AlB2-type TbB2: theory against experiment

Volume
- lab: 12.20 Å³/atom (diffraction)
- calculated, PBE+D3: 11.98 Å³/atom
- calculated, r²SCAN: 12.29 Å³/atom
- calculated, optB88-vdW: 12.3 Å³/atom
- calculated, PET-OMat (a learned potential that was trained on PBE), at its own relaxed structure and not DFT's: 12.29 Å³/atom
- calculated, PBE0: 12.19 Å³/atom
- calculated, r2SCAN+rVV10: 12.21 Å³/atom
- calculated, vdW-DF3-opt2: 12.11 Å³/atom
- calculated, r2SCAN0: 12.21 Å³/atom
- calculated, DFT-LDA: 11.66 Å³/atom
- calculated, GGA-PBEsol: 11.96 Å³/atom
- calculated, r2SCAN+D3: 12.14 Å³/atom
- calculated, HSE: 12.19 Å³/atom
- calculated, GGA-PBE: 12.3 Å³/atom
- calculated, MS2: 11.94 Å³/atom

Lattice constant a
- lab: 3.28 Å (hexagonal)
- lab: 3.29 Å (AlB2 type)
- calculated, HSE: 3.297 Å
- calculated, DFT-LDA: 3.242 Å
- calculated, r2SCAN0: 3.298 Å
- calculated, PBE0: 3.298 Å
- calculated, revPBE+D3: 3.261 Å
- calculated, HSEsol: 3.279 Å
- calculated, r²SCAN: 3.302 Å
- calculated, MS2: 3.26 Å
- calculated, BEEF-vdW: 3.301 Å
- calculated, vdW-DF2: 3.336 Å
- calculated, GGA-PBE: 3.301 Å
- calculated, r2SCANh: 3.301 Å
- calculated, SCAN: 3.284 Å
- calculated, GGA-PBEsol: 3.274 Å

Lattice constant c
- lab: 3.878 Å (AlB2 type)
- lab: 3.889 Å (diffraction)
- lab: 3.86 Å (hexagonal)
- calculated, PBE0: 3.883 Å
- calculated, GGA-PBE: 3.905 Å
- calculated, PBE+D3: 3.877 Å
- calculated, GGA-PBEsol: 3.816 Å
- calculated, HSE06+D3: 3.848 Å
- calculated, r2SCAN0: 3.887 Å
- calculated, HSEsol: 3.861 Å
- calculated, r2SCANh: 3.895 Å
- calculated, rev-vdW-DF2: 3.892 Å
- calculated, r²SCAN: 3.901 Å
- calculated, DFT-LDA: 3.842 Å
- calculated, r2SCAN+rVV10: 3.895 Å
- calculated, BEEF-vdW: 3.906 Å
- calculated, HSE: 3.885 Å

Density
- lab: 8.34 g/cm³ (AlB2 type, calculated from lattice constants)
- calculated, r²SCAN: 8.13 g/cm³
- calculated, GGA-PBEsol: 8.762 g/cm³
- calculated, GGA-PBE: 8.13 g/cm³